First-principles data

crystal; space group; case; functional; result; measured
rock-salt cesium iodide; -; +3% biaxial strain parallel to (111); PET-MAD-S 1.6+D3(BJ) (machine-learned potential); volume 57.7 Å³/atom; unstrained CsI (Pm-3m): volume = 47.62 Å³/atom (diffraction)
tetragonal BaSr2Ge3O9; P4/mmm, tetragonal; +1.5% biaxial strain parallel to (110); r2SCAN; volume 11.6 Å³/atom; -
orthorhombic Lu3TaO7; Cmmm, orthorhombic; -; PBE; energy of formation -3.40 eV/atom; -
orthorhombic Pt10PbSnSi2; Pmmm, orthorhombic; -; PBEsol; volume 16.0 Å³/atom; -
NbMoReWS8; Pmm2; +2% biaxial strain in the (010) plane; r2SCAN+rVV10; density of states within about 0.4 eV of the Fermi level 0.304 states/eV per atom; -
α-germanium monosulfide; -; -; rev-vdW-DF2; "density 4.155 g/cm³; mean distance to the nearest neighbour 2.458 Å; lattice constant a 10.60 Å; lattice constant b 3.685 Å; lattice constant c 4.284 Å; mean distance from the S site to its 3 nearest neighbours 2.464 Å"; density = 4.24 g/cm³ (single crystal, 298 K), a = 10.47, b = 3.64, c = 4.3 Å (295 K, on the paper's own axes)
hexagonal gallium phosphide (GaP); P63mc, hexagonal; cell parameters taken from GaAs; LDA; bulk modulus 50 GPa; unstrained GaP (F-43m): bulk modulus = 89.3 GPa
Ba2SrTi3O9; Cm; -; HSE03; theoretical smallest direct gap 3.599 eV; -